Computed values

crystal  space group  case  method  remark  result  experiment
Pt4Cu3  R3  uniaxial [1-100] strain of -1%  DFT (r2SCAN)  -  unit-cell parameter c 6.622 Å; D_calc 16.64 g/cc; nearest-neighbor distance averaged over all atoms 2.653 Å; shortest Cu–neighbor distance in the first coordination shell 2.629 Å; maximum first-shell bond length around copper 2.732 Å; average transverse strain 0.373 %  -
La2N  P63mc  -  PET-OMat-S (machine-learned potential)  -  formation enthalpy -0.9 eV atom⁻¹  -
Sn4Se3SC4N4F4  Pm  +1.5% biaxial strain in the (001) plane  SCAN  -  calculated smallest valence-to-conduction band gap at the same k-point 3.000 eV  -
C2H6Cl5SeTa  Cmc21  (001) plane strained biaxially by -2%  r²SCAN+D3(BJ)  -  hole conductivity effective mass (directional harmonic mean) 3.699 m_0; strain-induced change in total energy 0.961 meV per atom; average in-plane stress (tensile positive) -0.481 GPa  -
In2B3N5  I-4m2  at 8 GPa  hybrid DFT (HSE06)  -  calculated smallest valence-to-conduction band gap at the same k-point 1.782 eV  -
VP4  C2/c  +0.5% biaxial strain in the (100) plane  DFT (PBEsol)  -  density of states within about 0.2 eV of the Fermi energy 0.453 states/eV per atom; strain-induced change in total energy 0.579 meV per atom; average in-plane stress (tensile positive) 1.232 GPa  -
BaYCuNiO5  P4mm  -  DFT (r2SCAN)  -  unit-cell parameter a 3.845 Å; unit-cell parameter c 7.405 Å; D_calc 6.500 g/cc; nearest-neighbor distance averaged over all atoms 2.065 Å  -
Nb2MoAl  Fm-3m  -  hybrid DFT (HSE06)  without LO-TO splitting  highest-frequency Γ mode without LO–TO splitting 327 1/cm  -
IrSn2  Fm-3m  -  HSEsol  -  density of states within about 0.2 eV of the Fermi energy 0.356 states/eV per atom; average electron speed at the Fermi level 8.863 10⁵ m/s  -
plutonium(III) oxysulfide  P-3m1  uniaxial [0001] strain of +2.4%  MACE-MPA-0 (machine-learned potential)  -  strain-induced change in total energy 4.620 meV per atom; σ_uniaxial (tensile > 0) 3.606 GPa  -
FeSn4  P4/mcc  -  hybrid DFT (HSE06)  -  average volume per atom 22 Å3/atom  -
La3Si2C2  I4/mmm  -  DFT (r2SCAN)  -  K0 77 GPa  -
C2H2N2O  Pnma  pressure: 1 GPa  r²SCAN+D3(BJ)-ATM  -  average volume per atom 10 Å3/atom  -
ScSeCl  Pmmn  -  r²SCAN+D3(BJ)  -  formation enthalpy -2.2 eV atom⁻¹  -
Cs2CuNiCl6  P-3m1  -  DFT (PBEsol)  doubtful: the cell isn't fully relaxed  average volume per atom 25 Å3/atom  -
potassium hexaiodoplatinate  P4/mnc  -  PET-OMAD-S (machine-learned potential)  -  average volume per atom 36 Å3/atom  volume 37.90 Å³/atom (diffraction)